Crystal & Symmetry & System & Theory & Volume [A^3/atom] & experiment \\
\hline
orthorhombic ZrRuP & - & [001] axis strained uniaxially by -0.5% & r²SCAN & 15.2 & - \\
Nb$_{3}$Mo$_{3}$Al$_{2}$ & Pmm2 & - & PBEsol & 15.9 & - \\
wurtzite LiF & - & - & PET-MAD-S 1.6 (machine-learned potential) & 9.9 & LiF (Fm-3m): volume 8.17 Å³/atom (diffraction) \\
SiPdGe & P4/nmm & - & r²SCAN & 16.3 & - \\
SnGe$_{3}$O$_{8}$ & C2/m & [001] axis strained uniaxially by +0.5% & rigid-ion Morse (force field) & 10.0 & - \\
WC-type NbN & P$\bar{6}$m2 & at 12 GPa & r²SCAN & 10.5 & NbN (P-6m2) at ambient pressure: volume 10.44 Å³/atom (diffraction) \\
CsReN$_{2}$F$_{2}$ & C2/c & [100] axis strained uniaxially by +1% & PBEsol & 18.8 & - \\
Zr$_{2}$CN & P4/mmm & - & r²SCAN & 12.6 & - \\
WMo$_{3}$Te$_{8}$ & P$\bar{6}$m2 & - & LDA & 24.4 & - \\
In$_{3}$BP$_{2}$As$_{2}$ & R3m & - & GFN1-xTB (tight binding) & 23.4 & - \\
La$_{2}$PtAgGe$_{2}$ & P$\bar{6}$m2 & - & PBE & 23.6 & - \\
RuCo$_{3}$Si$_{8}$ & Cmmm & - & GFN1-xTB (tight binding) & 14.4 & - \\